Simulation summary

PBE+D3(BJ) predicts that Hf2ZrS6 [R-3] has a lattice constant a of 6.260 Å, a lattice constant c of 17.23 Å, a density of 5.458 g/cm³, a mean distance to the nearest neighbour of 2.543 Å and a mean spacing of the layers of 5.742 Å.

DFT (PBEsol) gives Mg5S4Te [#119] a lattice constant a of 4.134 Å, a lattice constant c of 28.56 Å, a density of 2.567 g/cm³, a mean distance to the nearest neighbour of 2.490 Å and a shortest distance between two atoms of 2.459 Å.

DFT (PBE) gives Zr incorporated on the Ti sublattice (Zr_Ti) in titanium orthosilicate [#30] (1 out of 4) a lattice constant a of 4.797 Å, a lattice constant b of 4.483 Å, a lattice constant c of 5.231 Å, a mean distance from the doped site to its 6 nearest neighbours of 2.091 Å and a change in volume per atom of 2.715 %.

DFT (PBE) predicts that N substituting for O (site 3 of 8) in SiO2 [C2] (12.5% N) has a lattice constant a of 7.751 Å, a lattice constant b of 12.16 Å, a lattice constant c of 4.981 Å, a mean distance from the doped site to its 2 nearest neighbours of 1.696 Å and a change in volume per atom of 2.946 %.

r2SCAN meta-GGA predicts that Sr incorporated on the K sublattice (Sr_K) (10-fold site) in K4HgP2 [#166] (1 out of 16) has a lattice constant a of 5.637 Å, a lattice constant c of 26.88 Å, a mean distance from the doped site to its 10 nearest neighbours of 3.624 Å and a change in volume per atom of -1.433 %.

DFT (PBEsol) predicts that C incorporated on the N sublattice (C_N) in LaN3O6 [#160] (x_C = 16.7%) has a lattice constant a of 10.47 Å, a lattice constant c of 4.251 Å, a mean distance from the doped site to its 2 nearest neighbours of 1.237 Å and a change in volume per atom of 0.863 %.

rVV10 gives TiMoS2Se2 [P3m1] a lattice constant a of 3.363 Å and a lattice constant c of 12.58 Å.

DFT (PBE) gives Zn incorporated on the Al sublattice (Zn_Al) in Zr10Al3Sb3 [#189] (1 out of 6) a lattice constant a of 8.366 Å, a lattice constant c of 5.729 Å, a mean distance from the doped site to its 11 nearest neighbours of 3.040 Å and a change in volume per atom of -0.225 %.

DFT (PBE) predicts that Cu incorporated on the Ni sublattice (Cu_Ni) in dipotassium nickel tetrafluoride [#139] (1 out of 4) has a lattice constant a of 4.105 Å, a lattice constant c of 13.12 Å, a mean distance from the doped site to its 6 nearest neighbours of 2.063 Å and a change in volume per atom of 1.081 %.

DFT (PBEsol) gives mixed-valence perovskite CsAuCl3 a lattice constant a of 7.310 Å and a lattice constant c of 10.83 Å. As measured, CsAuCl3 (I4/mmm) has a = 7.49, c = 10.87 Å (tetragonal perovskite superlattice).

DFT (PBEsol) gives C incorporated on the N sublattice (C_N) (next to 3 Al and 3 Y) in YScAl2N4 [#166] (1 out of 16) a lattice constant a of 3.124 Å, a lattice constant c of 30.06 Å, a mean distance from the doped site to its 6 nearest neighbours of 2.235 Å and a change in volume per atom of 0.771 %.

DFT (PBEsol) predicts that Ti incorporated on the Sn sublattice (Ti_Sn) in cubic barium metastannate (1 out of 8) has a lattice constant a of 4.116 Å, a mean distance from the doped site to its 6 nearest neighbours of 1.998 Å and a change in volume per atom of -1.329 %.

PBE+D3(BJ) predicts that Sb incorporated on the Sn sublattice (Sb_Sn) in TaSnSe4 [#164] (1 out of 4) has a lattice constant a of 3.645 Å, a lattice constant c of 12.18 Å, a mean distance from the doped site to its 6 nearest neighbours of 2.720 Å and a change in volume per atom of 0.556 %.

DFT (PBE) predicts that W2MoSi6 [#69] has a lattice constant a of 4.563 Å, a lattice constant b of 7.869 Å, a lattice constant c of 13.69 Å, a density of 8.545 g/cm³, a mean distance to the nearest neighbour of 2.607 Å and a shortest distance between two atoms of 2.599 Å.

DFT (PBE) predicts that Sr incorporated on the Y sublattice (Sr_Y) (4-fold site) in LaY2LuO6 [#156] (1 out of 6) has a lattice constant a of 3.754 Å, a lattice constant c of 11.87 Å, a mean distance from the doped site to its 4 nearest neighbours of 2.454 Å and a change in volume per atom of 2.079 %.

DFT (PBEsol) predicts that S incorporated on the As sublattice (S_As) (next to 4 Ga) in InGa2As3 [#8] (+0.8% (10-10) biaxial strain ({211} of the parent cubic lattice), 1 out of 12 replaced) has a lattice constant a of 7.100 Å, a lattice constant b of 4.137 Å, a lattice constant c of 10.17 Å, a mean distance from the doped site to its 4 nearest neighbours of 2.518 Å and a change in volume per atom of 0.521 %.

DFT (PBE) predicts that Co2GaAs [#4] has a lattice constant a of 4.638 Å, a lattice constant b of 4.623 Å, a lattice constant c of 4.711 Å, a density of 8.642 g/cm³, a mean distance to the nearest neighbour of 2.345 Å and a β of the conventional cell of 92.86 °.

r2SCAN meta-GGA gives B6P [R-3m] a lattice constant a of 5.978 Å and a lattice constant c of 11.83 Å. When it is measured, a = 5.984, c = 11.85 Å (boron carbide type, 300 K, X-ray diffraction).

DFT (PBE) predicts that Mn substituting for Mo in NbMoAl10 [R-3] (1 in 4) has a lattice constant a of 4.985 Å, a lattice constant c of 26.46 Å, a mean distance from the doped site to its 12 nearest neighbours of 2.781 Å and a change in volume per atom of -0.635 %.

DFT (PBEsol) gives O incorporated on the N sublattice (O_N) (next to 3 Hf and 3 Zr) in HfTaZrN3 [#156] (x_O = 8.33%) a lattice constant a of 3.162 Å, a lattice constant c of 7.751 Å, a mean distance from the doped site to its 6 nearest neighbours of 2.321 Å and a change in volume per atom of 0.160 %.

PBE+D3(BJ) predicts that PbCdTe2 [#160] has a lattice constant a of 4.542 Å and a lattice constant c of 24.96 Å.

r2SCAN meta-GGA predicts that GST225 [#8] has a lattice constant a of 13.60 Å, a lattice constant b of 6.084 Å, a lattice constant c of 9.591 Å, a density of 5.954 g/cm³, a mean distance to the nearest neighbour of 2.817 Å and a β of the conventional cell of 133.8 °. As measured, Ge2Sb2Te5 (trigonal, P-3m1) has a density of 6.35 g/cm³ (single crystal, X-ray density).

r2SCAN meta-GGA predicts that β-TaNO [#14] has a lattice constant a of 4.979 Å, a lattice constant b of 5.043 Å, a lattice constant c of 5.196 Å, a density of 10.89 g/cm³, a mean distance to the nearest neighbour of 2.026 Å and a β of the conventional cell of 99.58 °. As measured, it has a = 4.967, b = 5.035, c = 5.183 Å (baddeleyite (monoclinic), 300 K, powder XRD, on the paper's own axes).

DFT (PBE) gives rock salt stannous selenide a lattice constant a of 6.050 Å. When it is measured, a = 6.02 Å (halite, 298 K).

DFT-LDA gives Pt incorporated on the Ni sublattice (Pt_Ni) (site 2 of 2) in CoNi3Si8 [#12] (1 out of 9) a lattice constant a of 6.568 Å, a lattice constant b of 3.787 Å, a lattice constant c of 12.61 Å, a mean distance from the doped site to its 8 nearest neighbours of 2.448 Å and a change in volume per atom of 1.998 %.

r2SCAN meta-GGA predicts that As incorporated on the Si sublattice (As_Si) in alpha-strontium disilicide (1 out of 16) has a lattice constant a of 6.566 Å, a mean distance from the doped site to its 3 nearest neighbours of 2.519 Å and a change in volume per atom of 1.050 %.

r2SCAN meta-GGA gives Ta2NbSi6 [#21] a lattice constant a of 4.786 Å, a lattice constant b of 8.290 Å and a lattice constant c of 6.563 Å.

DFT (PBE) predicts that B2 RuTi [#221] has a lattice constant a of 3.080 Å, a density of 8.467 g/cm³, a mean distance to the nearest neighbour of 2.667 Å and a shortest distance between two atoms of 2.667 Å. Experiment gives it a = 3.067 Å (B2).

DFT (PBE) gives W substituting for Mo in β-MoSi2 [P6222] (1 in 9) a lattice constant a of 4.614 Å, a lattice constant c of 6.615 Å, a mean distance from the doped site to its 10 nearest neighbours of 2.634 Å and a change in volume per atom of 0.072 %.

DFT (PBE) gives Hg substituting for In (site 2 of 2) in In3AlN2P2 [Cmm2] (16.7% Hg) a lattice constant a of 7.152 Å, a lattice constant b of 7.754 Å, a lattice constant c of 5.520 Å, a mean distance from the doped site to its 4 nearest neighbours of 2.457 Å and a change in volume per atom of -0.091 %.

DFT (PBEsol) predicts that Ta incorporated on the Nb sublattice (Ta_Nb) (site 1 of 3) in WNb3 [#47] (4.17% Ta doping, in-plane biaxial strain of -0.8%, (100) orientation (pseudocubic {110})) has a lattice constant a of 3.211 Å, a lattice constant b of 4.538 Å, a lattice constant c of 4.624 Å, a mean distance from the doped site to its 8 nearest neighbours of 2.803 Å and a change in volume per atom of -0.052 %.

DFT (PBE) predicts that C incorporated on the N sublattice (C_N) (site 3 of 3) in Ga3AlN3As [#156] (1 out of 12) has a lattice constant a of 3.366 Å, a lattice constant c of 11.49 Å, a mean distance from the doped site to its 4 nearest neighbours of 1.981 Å and a change in volume per atom of -0.404 %.